According to PET-OMAD-S+D3(BJ) (machine-learned potential), β-GaSe has a bulk modulus of 39 GPa. As measured, GaSe (P-6m2) has a bulk modulus of 28.6 GPa (the Reuss average, which is a lower bound, from measured elastic constants).
According to MACE-MPA-0 (machine-learned potential), Cs₂RbTaO₈ (I-42m, No. 121) has a bulk modulus of 34 GPa.